Calculated properties

According to r2SCAN+rVV10, the reaction B-O + HF → B-F + H-O of one molecule with one B-O bond in boron-doped amorphous silica (4 B per 15 Si, Si₃₀B₈O₇₂ supercell) (single representative site, bond length 1.36 Å, bond angle 143° at the leaving O, nearest neighbors 3 O for the attacked B and 1 B and 1 Si for the leaving O) (remark: this method missed its lab check on reaction energies; the glass is a bond-switching model) has a reaction energy (from the free gas and the empty glass, negative if favourable) of -0.35 eV.

At the r2SCAN+rVV10 level, a C atom (bonded to 3 H and N; one of 4 alike) of gaseous bis(1-dimethylamino-2-methyl-2-propoxo)nickel (Ni(dmamp)2) (isolated molecule) shows a shortest bond length C-H of 1.09 Å, a longest bond length C-H of 1.10 Å and a bond length C-N of 1.48 Å.

According to r2SCAN-D4//PBE0-D3(BJ), gaseous NiCl2(NH2Me) has an energy of the broken-symmetry singlet relative to the triplet of 39.4 kJ/mol.

At the PBEsol + Kubo-Greenwood level, randomly placed Si vacancies in TiSi2 (Fddd) (11.9 per 100 lattice sites, or 18% of the Si sites, atoms at rest, averaged over directions) (remark: not checked against measurements; the lattice partly rebuilt itself on relaxing; a cell changed shape, which a film might not allow; not fully relaxed) shows a residual resistivity of 153 μΩ cm and a residual resistivity per defect concentration of 13 μΩ cm per % of sites.

At the ωB97M-V//ωB97X-D3(BJ) level, the gas-phase dissociation AlMe(SH) → Al(SH) + CH3 (remark: not checked against measurements) shows a bond dissociation energy at 0 K of 1.58 eV.

At the LC-ωPBE-D3(BJ)/SMD//B3LYP-D4 level, the oxidation of the Ge-Si bond in the SiGe cluster model GeH₃-SiH₃ by aqueous peracetic acid (+3 explicit H₂O, c(etchant) = 1 mol/L, stepwise oxidation, alternative to the most favorable path found) (remark: this method missed its lab check; ωB97M-V's barriers for Ge and SiGe are far above those from measured etch rates) shows a Gibbs energy barrier at 25 °C (largest rise from the reactants or any minimum reached first) of 137.7 kJ/mol.

At the r2SCAN+rVV10 level, Hf(NEtMe)4 adsorbed on Si(111), with one H on each top Si atom (coverage 0.65 × 10¹⁴ cm⁻², molecular state) shows a deformation energy of the surface of 0.01 eV, a deformation energy of the adsorbate of 0.06 eV, an interaction energy of the deformed adsorbate and surface of -0.67 eV and a nonlocal dispersion term of the adsorption energy of -0.57 eV.

According to r2SCAN, interstitial H in amorphous In-Ga-Zn oxide (In:Ga:Zn = 2:1:3) (mean over sites) (remark: a learned potential made the glass; not checked against measurements; some of its traps are shallow in r2SCAN, and may ionise in a larger cell) has an energy as a hydroxyl beside two trapped electrons less that as a hydride (charge -1) of -0.43 eV.

At the ωB97M-V//ωB97X-D3(BJ) level, the gas-phase dissociation MoCl3(NCMe) → MoCl3 + MeCN (NCMe: acetonitrile) (remark: not checked against measurements) shows a bond dissociation energy at 0 K of 0.77 eV.

At the PBE0-D3(BJ)//ωB97X-D3(BJ) level, the gas-phase ion-pair formation e⁻ + SiF2(NMe2) → SiF2⁻ + NMe2⁺ + e⁻ (remark: not checked against measurements; a ground state's spin is unsure; the ion is taken intact, though it has a lower isomer) shows a thermochemical threshold energy at 0 K of 10.35 eV.

According to r2SCAN, an Asᵢ center in HfSiO₄ (I4₁/amd) (in the lowest-lying minimum on its diffusion path) (remark: a rival form or path lies close; not checked against measurements) has a lowest principal value of the elastic dipole (positive if it expands the crystal) (charge -1, Fermi level at the valence band top) of 10.5 eV, a middle principal value of the elastic dipole (positive if it expands the crystal) (charge -1, Fermi level at the valence band top) of 26.4 eV and a highest principal value of the elastic dipole (positive if it expands the crystal) (charge -1, Fermi level at the valence band top) of 42.7 eV.

At the HSE06-D3(BJ)//r2SCAN+rVV10 level, the reaction Zn* + 2 HCl(g) + pyridine(g) → Zn vacancy holding 2 H + ZnCl2(py)(g) (py = pyridine) at a top Zn atom (originally bonded to 3 O) on bare wurtzite ZnO(10-10) (1.34 nm² cell) (remark: not checked against measurements) shows an overall reaction energy per atom removed of -2.32 eV.

At the RPBE ΔSCF on r2SCAN+rVV10 geometries level, a C atom (bonded to 3 H and C; C-C 1.53 Å; one of 2 alike) of gaseous 1,3-diisopropyltriazene (Htriaz) (isolated gas-phase molecule) shows a core-level C 1s binding energy (from the vacuum level, calibrated to one measured line) of 290.47 eV and a core-level C 1s binding-energy shift (relative to C bonded to 4 H in gaseous CH4) of -0.37 eV.

According to HSE06 on r2SCAN geometries, an In atom (neighbours O at 2.09, 2.10, 2.20 and 2.25 Å; nearest metal In at 3.17 Å; 2.09 Å from the defect) with the most spin in its sphere at an O vacancy (charge +1; the missing O was bonded to 3 In; nearest metals In at 2.1 Å, In at 2.5 Å, In at 2.6 Å, In at 3.1 Å and In at 3.3 Å) in amorphous InZnO_x (In/Zn = 5/1) (remark: a learned potential made the glass; it may ionize in a larger cell; this form is never the stable one in HSE06) has a net s spin on the atom (in its PAW sphere) of 0.132 electrons, a net p spin on the atom (in its PAW sphere) of 0.051 electrons and a net d spin on the atom (in its PAW sphere) of 0.004 electrons.

At the r2SCAN+rVV10 level, the O₂/Si₀.₅Ge₀.₅(100) adsorption system, clean p(2×2) substrate with buckled dimers (coverage 0.82 × 10¹⁴ cm⁻², molecular state) (remark: one random arrangement of the alloy; at best metastable, as a reacted form is lower in r2SCAN+rVV10) shows a shortest bond from adsorbate O to surface Ge of 1.88 Å, a shortest bond from adsorbate O to surface Si of 1.71 Å and a largest change in O-O bond length on adsorption of 0.281 Å.

At the transition-state theory on r2SCAN+rVV10 level, the reaction Mo(cht)(CO)3 → Mo(cht)(CO)2* + CO* (Mo(cht)(CO)3 = tricarbonyl(cycloheptatriene)molybdenum) at a full inhibitor layer of bis(dimethylamino)dimethylsilane (bound by SiMe2(NMe2)2 → SiC6H17N2* + ½ H2; 2.0 per nm²) on bare Mo(110) slab (1.54 nm² supercell, gas pressure 10 Pa) (remark: not checked against measurements; from a constrained structure, not a true saddle; the inhibitors move aside, over an unknown barrier; the rate leaves out the wait in a deeper state, so may be far too fast; the top may be a constrained point on the way into the layer; with estimated vibrations) shows a Arrhenius activation energy of the reaction from the adsorbed state (250 °C) of 0.93 eV, a log10 of the prefactor of the reaction from the adsorbed state in s⁻¹ (250 °C) of 10.7, a log10 of the rate constant of the reaction from the adsorbed state in s⁻¹ (250 °C) of 1.7, a log10 of the reverse rate constant in s⁻¹ (250 °C) of -22.1 and a log10 of the reaction probability per collision (250 °C) of -10.4.

At the LAK on r2SCAN geometries level, an O atom (bonded to 1 In, 1 Ga and 1 Zn; 3.29 Å from the defect) at an O vacancy holding one H (charge -1; as H on metal; the missing O was bonded to 2 In and 1 Ga; nearest metals In at 1.4 Å, In at 1.8 Å, Ga at 2.3 Å, Zn at 3.4 Å and Zn at 3.4 Å) in amorphous indium gallium zinc oxide with an atomic ratio of In:Ga:Zn = 1:3:2 (remark: such values missed their lab check; a learned potential made the glass; metals trap two of the electrons, and in HSE06 such forms are almost never as stable as charge +1) shows a quadrupole coupling C_Q of ¹⁷O of 4.11 MHz.

At the ωB97M-V/C-PCM//B3LYP-D4 level, the oxidation of the Si–H bond in the silicon cluster model Si(SiH₃)(OH)₂–H by peracetic acid in water (stepwise oxidative pathway, 1 M etchant, 3 added explicit waters) (remark: this method missed its lab check) shows a Gibbs energy of the reactant complex relative to the separated reactants (25 °C) of 17.5 kJ/mol, a Gibbs energy of the first transition state relative to the separated reactants (Si-O forms and 3 H transfers, 25 °C) of 80.5 kJ/mol, a Gibbs energy of the first intermediate relative to the separated reactants (adduct, 25 °C) of 60.9 kJ/mol, a Gibbs energy of the second intermediate relative to the separated reactants (adduct, 25 °C) of 39.3 kJ/mol, a Gibbs energy of the third transition state relative to the separated reactants (H-O forms, Si-H breaks, O-O breaks and 3 H transfers, 25 °C) of 108.8 kJ/mol and a Gibbs energy of the product complex relative to the separated reactants (25 °C) of -438.9 kJ/mol.

According to RPBE ΔSCF on r2SCAN+rVV10 geometries, a C atom (bonded to 3 H and N; one of 4 alike) of intact adsorbed SiMe2(NMe2)2 on bare CoSi2(111), ending in a Si-Co-Si trilayer (coverage 0.91 per nm²) (remark: its lab check passed, but had no case like this; the hole is probably overscreened in this small cell) has a core-level C 1s binding energy (from the Fermi level, calibrated to one measured line) of 285.88 eV.

At the r2SCAN level, an O atom (bonded to 2 Ga and 1 Zn; 2.95 Å from the defect) at an O vacancy (charge 0; the missing O was bonded to 2 Ga and 1 Zn; nearest metals Ga at 1.4 Å, Ga at 1.7 Å, Zn at 2.0 Å, Zn at 3.0 Å and In at 3.2 Å) in amorphous indium gallium zinc oxide with an atomic ratio of In:Ga:Zn = 2:1:2 (remark: such values missed their lab check; a learned potential made the glass) shows a quadrupole coupling C_Q of ¹⁷O of 3.91 MHz and a field-gradient asymmetry η of 0.53.

At the r2SCAN+rVV10 level, a surface O atom (bonded to 3 Hf; 2.5 Å below the adsorbate-free surface's top heavy atom) beside reacted H2O (split into OH (on Hf) and H (on O)) on bare, unpassivated (001) surface of the monoclinic polymorph of HfO₂ (adsorbed at an areal density of 0.95/nm²) (remark: the surface is metastable, as it has a lower form; other products may be lower) shows a shortest bond length O-Hf of 2.08 Å and a longest bond length O-Hf of 2.32 Å.

According to r2SCAN+rVV10, wz-Al₀.₇₅Sc₀.₂₅N with a cation-site B concentration of 8.33% (film orientation (0001), biaxial strain +3%, one Al₃₂Sc₁₂B₄N₄₈ SQS, switching path: uniform, via layered hexagonal) (remark: not checked against measurements) has a switching barrier of 116.3 meV per formula unit and an energy of the reversed state relative to the start, with the dopants left in place of 13.2 meV per formula unit.

According to PBEsol, the band of the bend of CH bonded to two C (the 4th highest in wavenumber of 6 such; 2 modes per cell) at the reacting site after the step O-H* + SiPh(OMe)3 → O-SiPh(OMe)2* + MeOH on amorphous SiO2 with 4.1 OH per nm² (1.5 nm² cell) (remark: not checked against measurements; one small patch, and a learned potential made the glass; the product may have lower forms; rough, from few k-points) has an infrared intensity (per cell, summed over both in-plane directions) of 3.6 km/mol.

According to scalar-relativistic ωB97M-V, a single gas-phase pair of neutral Ba and Ta atoms (lowest-energy electronic solution found, head-on encounter, energy as ECM) (remark: not checked against measurements; lacks spin-orbit coupling, which matters here) has a distance of closest approach (at 1 eV) of 2.240 Å, a distance of closest approach (at 3 eV) of 2.060 Å, a distance of closest approach (at 10 eV) of 1.821 Å, a distance of closest approach (at 30 eV) of 1.569 Å and a distance of closest approach (at 100 eV) of 1.275 Å.

At the HSE06+rVV10 on r2SCAN+rVV10 geometries level, Al adatom on free-standing graphene with a divacancy having 4 edge C atoms substituted by O (remark: not checked against measurements; a trap on the path costs more to leave) shows a barrier to pass through the sheet from where it lands of 1.34 eV.

At the r2SCAN level, a C_N center in YAl₃N₄ (Cm) (ordered alloy, 2a site coordinated by 2 Al and 2 Y at an average distance of 1.99 Å) (remark: this charge state isn't settled) shows a distance from the C atom to its nearest neighbour, N (charge +4) of 1.20 Å, a displacement of the C atom from the lattice site (charge +4) of 2.34 Å, a distance from the C atom to its nearest neighbour, N (charge +3) of 1.21 Å, a displacement of the C atom from the lattice site (charge +3) of 2.34 Å, a distance from the C atom to its nearest neighbour, N (charge +2) of 1.45 Å and a displacement of the C atom from the lattice site (charge +2) of 0.85 Å.

At the LDA level, wurtzite-type Al₀.₆₇Sc₀.₃₃N with magnesium substituted on 8.33% and silicon on 8.33% of the cation sites (unstressed single-domain crystal, disorder represented by a single Al₂₄Sc₁₆Si₄Mg₄N₄₈ quasirandom cell) (remark: not checked against measurements) shows a piezoelectric constant e33 of 3.10 C/m², a piezoelectric constant e31 of -0.80 C/m², a piezoelectric constant e15 of -0.27 C/m² and a piezoelectric constant e31,f of a clamped film of -3.45 C/m².

At the r2SCAN+rVV10 level, single K atom on free-standing pristine h-BN monolayer (at its adsorption site) shows a Bader charge of K of 0.17 e, a Hirshfeld moment of K of 0.76 μB, a net spin moment of 1 μB, a shortest K-N distance of 3.54 Å and a shortest K-B distance of 3.56 Å.

According to ωB97M-V//ωB97X-D3(BJ), gaseous B(PH3)⁻ (triplet, anion of: (phosphine)boron) (remark: the singlet is spin-contaminated, so the true gap is probably about twice this) has an electronic energy of the singlet relative to the triplet of 0.32 eV.

At the transition-state theory on r2SCAN+rVV10 level, the reaction Mo(CO)6 → MoC6O6(NH2)* (in which the surface's Si-N bond parts, with what it took from the surface in brackets) at a full inhibitor layer of butanoic acid (bound by nPrCOOH + NH2* → C4H7O2* + NH3; 4.3 per nm²) on amorphous Si3N4 with 4.3 NH2 and 4.3 NH per nm² (1.16 nm² cell, gas at 10 Pa) (remark: not checked against measurements; an unconfirmed saddle; its edge-sharing tetrahedra may be unusually reactive; one patch of a glass that a learned potential made; the slab has a lower form; with estimated vibrations) shows a log10 of the prefactor of the reaction from the adsorbed state in s⁻¹ (250 °C) of 12.2 and a log10 of the rate constant of the reaction from the adsorbed state in s⁻¹ (250 °C) of -9.6.

At the B2GP-PLYP-D3(BJ)//ωB97X-D3(BJ) level, the gas-phase dissociative ionization e⁻ + Ta(NH2)5 → Ta(NH2)4 + NH2⁺ + 2 e⁻ (remark: not checked against measurements) shows a thermochemical threshold energy at 0 K of 14.73 eV.

At the r2SCAN level, Hf₉Ni₁₁ (I4/m) shows a lattice constant a of 9.808 Å and a lattice constant c of 6.385 Å. As measured, it has a = 9.79, c = 6.53 Å (XRD).